Computed values

When cubic lanthanum hafnium oxide La2Hf3O9 in I23 is calculated with RS-DDH, the calculated maximum gap around the Fermi energy is 5.091 eV and the calculated energy gap between occupied and unoccupied states is 5.091 eV. When neutral Tl_Y in rhombohedral sodium yttrium thallium chloride NaYTl2Cl6 in R-3 (cell size N_atoms = 40) is calculated with HSE06, the calculated maximum gap around the Fermi energy is 3.594 eV and the calculated energy gap between occupied and unoccupied states is 3.594 eV. When Cd5HgSSe5 in R3 is calculated with HSE06, the calculated maximum gap around the Fermi energy is 1.335 eV and the calculated energy gap between occupied and unoccupied states is 1.335 eV. We ran r²SCAN+D4 on Cd4ZnS4Se in Cm and found that its calculated maximum gap around the Fermi energy is 1.582 eV and its calculated energy gap between occupied and unoccupied states is 1.582 eV. We ran HSE06 on Au_Zn in monoclinic sodium calcium zinc oxide Na2CaZn2O4 in C2/m (1-in-6 replacement) and found that its calculated maximum gap around the Fermi energy is 1.988 eV, its calculated energy gap between occupied and unoccupied states is 1.248 eV, its total spin magnetic moment of the cell is 1 μB and its largest single-site spin moment (m_max) is 0.255 μB. When neutral V_Br in trigonal TlGeSbBr6 in P312 (cell size N_atoms = 27) is calculated with GW (G₀W₀@r²SCAN) (remark: doubtful), the calculated maximum gap around the Fermi energy is 1.822 eV. When P_N (site 1 of 6) in monoclinic yttrium tantalum nitride YTa3N6 in P21/m (2.78% P-doped) is calculated with HSE06, the calculated maximum gap around the Fermi energy is 1.206 eV and the calculated energy gap between occupied and unoccupied states is 1.206 eV. We ran r²SCAN on neutral V_Al (site 1 of 3) in tetragonal scandium aluminum nitride ScAlN2 in P4mm (cell size N_atoms = 48) (remark: doubtful: the moment doesn't fit the electron count, so bands are partly filled on this k-mesh) and found that its calculated maximum gap around the Fermi energy is 0.732 eV and its calculated energy gap between occupied and unoccupied states is 0.000 eV. When neutral V_Te (site 1 of 3) in monoclinic ScSb3Se3Te3 in Cm (cell size N_atoms = 30) is calculated with HSE06+D3, the calculated maximum gap around the Fermi energy is 0.375 eV and the calculated energy gap between occupied and unoccupied states is 0.375 eV. We ran r²SCAN+D4 on Cd4Hg3Se2Te5 in P1 and found that its calculated maximum gap around the Fermi energy is 0.228 eV and its calculated energy gap between occupied and unoccupied states is 0.228 eV. When hexagonal tungsten sulfoselenide in P-6m2 is calculated with rev-vdW-DF2, the calculated maximum gap around the Fermi energy is 0.844 eV and the calculated energy gap between occupied and unoccupied states is 0.844 eV. As measured, WSeS (P3m1) has an optical gap of 1.9 eV (film, 1 layer, 0 K, photoluminescence). When Au_Se (site 1 of 2) in ε-indium monoselenide (1-in-16 replacement) is calculated with HSE06+D3(BJ) (remark: doubtful), the calculated maximum gap around the Fermi energy is 0.881 eV, the total spin magnetic moment of the cell is 0.500 μB and the largest single-site spin moment (m_max) is 0.050 μB. In experiments on undoped InSe (P-6m2), the band gap is 1.31 eV (4 K, near-band-edge photoluminescence peak). When W substituting for Ga in rhombohedral LaGaO3 in R-3c (1 in 8) is calculated with HSE06, the calculated maximum gap around the Fermi energy is 3.102 eV, the calculated energy gap between occupied and unoccupied states is 2.221 eV, the total spin magnetic moment of the cell is 3 μB and the largest single-site spin moment (m_max) is 1.544 μB. Measurements on undoped LaGaO3 (Pnma) find a band gap of 4.4 eV. We ran PBE0 on In_Mg (site 1 of 2) in HP-clinoenstatite magnesium metasilicate (1-in-12 replacement) and found that its calculated maximum gap around the Fermi energy is 4.610 eV, its calculated energy gap between occupied and unoccupied states is 1.637 eV, its total spin magnetic moment of the cell is 1 μB and its largest single-site spin moment (m_max) is 0.252 μB. When undoped MgSiO3 (enstatite, Pbca) is measured, the band gap is 8.8 eV (300 K, normal-incidence specular reflectance). We ran TM on rhombohedral Al2B4N5As in R3 and found that its calculated maximum gap around the Fermi energy is 3.292 eV and its calculated energy gap between occupied and unoccupied states is 3.292 eV. When a substitutional vanadium impurity at the Cu site in hexagonal delafossite ScCuO2 (5.56% V-doped) is calculated with HSEsol (remark: doubtful), the calculated maximum gap around the Fermi energy is 1.545 eV. In experiments on undoped ScCuO2 (3-layer polytype, R-3m), the optical gap is 3.88 eV (powder, UV-vis absorption spectra). We ran PBEsol on neutral V_Mg in monoclinic magnesium zirconium oxide Mg2ZrO4 in C2/m (cell size N_atoms = 42) and found that its calculated maximum gap around the Fermi energy is 3.594 eV and its calculated energy gap between occupied and unoccupied states is 0.019 eV. We ran RS-DDH on a neutral Al-on-In antisite in InAl5P2As4 in P3m1 (48-atom cell) and found that its calculated maximum gap around the Fermi energy is 1.517 eV and its calculated energy gap between occupied and unoccupied states is 1.517 eV. When Si substituting for P (site 3 of 3) in Ga3Al2P5 in C2 (1 in 15) is calculated with HSE06 (remark: doubtful: the run may have ended in a false, metastable or unconverged electronic or spin state), the calculated maximum gap around the Fermi energy is 1.960 eV and the calculated energy gap between occupied and unoccupied states is 0.000 eV. When Te_S (site 4 of 4) in monoclinic MgPb4S4Se in Cm (1-in-12 replacement) is calculated with HSE06, the calculated maximum gap around the Fermi energy is 0.980 eV and the calculated energy gap between occupied and unoccupied states is 0.980 eV. When Ba substituting for Sr in SrCu2B2O6 in I4/mcm (1 in 4) is calculated with HSE12s (remark: not the ground state), the calculated maximum gap around the Fermi energy is 4.732 eV, the calculated energy gap between occupied and unoccupied states is 4.732 eV, the total spin magnetic moment of the cell is 8 μB and the largest single-site spin moment (m_max) is 0.772 μB. When neutral Cu_i in trigonal KMnSbCl6 in P312 (cell size N_atoms = 27) is calculated with RS-DDH (remark: doubtful), the calculated maximum gap around the Fermi energy is 2.642 eV. When monoclinic Mg3Pb4S3Se4 in Cm is calculated with r²SCAN+rVV10, the calculated maximum gap around the Fermi energy is 0.528 eV and the calculated energy gap between occupied and unoccupied states is 0.528 eV. We ran revPBE0+SOC on rubidium at the potassium position (next to 4 Bi, 1 K and 6 Na) in ordered K<sub>1.5</sub>Na<sub>1.5</sub>Bi in P3m1, trigonal (1 of 12 replaced) (remark: doubtful: the k-mesh, or the interpolation on it, may be too coarse) and found that its calculated maximum gap around the Fermi energy is 0.323 eV and its calculated energy gap between occupied and unoccupied states is 0.323 eV.